Calculated properties

crystal	symmetry	case	method	atomic volume [A^3/atom]	experiment
AlVO₃	R32, #155	-	MACE-MPA-0 (machine-learned potential)	9.6	-
RuS₂ (ruthenium disulfide)	P4₂/mnm, #136	-	PET-MAD-S 1.6 (machine-learned potential)	17.4	RuS2 (Pa-3): volume = 14.72 Å³/atom (diffraction)
GaInS₂	R3m, #160	-1% (0001) biaxial strain	DFT-LDA	22.4	-
kesterite CZTSe	I4̄, #82	+1% (001) biaxial strain	DFT (PBE)	24.2	unstrained Cu2ZnSnSe4 (I-42m): volume = 22.93 Å³/atom (diffraction)
Al₂Ga₃Sb₅	R3m, #160	-	MACE-MPA-0 (machine-learned potential)	29.8	-
CdZn2SSe2	P3m1	at 0.5 GPa	Stillinger-Weber (force field)	23.3	-
ReNbS₂Se₂	P6̄m2, #187	-	PBE+D3(BJ)	19.1	-
gamma-cobalt orthosilicate	-	-	rigid-ion Morse (force field)	9.7	Co2SiO4 (Pnma): volume = 10.51 Å³/atom (55 K, diffraction)
MnEr₂S₄	P2₁, #4	-	DFT (PBE)	21.1	-
MoWS₂Se₂	P6̄m2, #187	uniaxial strain ε = +0.5% along [11̄00]	PBE+D3(BJ)	18.5	-
tetragonal tin monophosphide	-	-3% (001) biaxial strain	DFT (PBE)	21.9	-
Al₂TaW	P3m1, #156	-	EAM (force field)	17.5	-
In₂CuTe₄	I4̄, #82	-1% (100) biaxial strain	DFT (PBEsol)	30.5	-
YTiO₃	P3m1, #156	under 5 GPa	PET-OMat-S (machine-learned potential)	11.6	YTiO3 (Pnma) at ambient pressure: volume = 11.47 Å³/atom (127 K, diffraction)
Nb₂Ta₂CN₃	P3m1, #156	+1.5% (0001) biaxial strain	PET-OMat-S (machine-learned potential)	11.2	-
K2PtSeS	Pmmm	-	DFT (PBE)	26.7	-
Sn₂SiGeO₈	Pmmm, #47	-	MACE-MPA-0 (machine-learned potential)	10.8	-
CsCl-type AuLi	Pm-3m	-	DFT (PBEsol)	14.6	-
cubic antiperovskite ZnFe₃C	-	-	DFT-LDA	10.1	-
AlNiCu₂	Fm3̄m, #225	-	EAM (force field)	13.0	-
HgPbTe₂	R3̄m, #166	-	DFT-LDA	29.0	-
MoSnSe₄	P3m1, #156	under 4 GPa	r2SCAN+rVV10	21.7	-
TiLaO₂S	P4/mmm, #123	under 4 GPa	DFT (PBE)	14.9	-
BiTe	Fm-3m	-	MACE-MPA-0 (machine-learned potential)	34.4	volume = 33.85 Å³/atom (diffraction)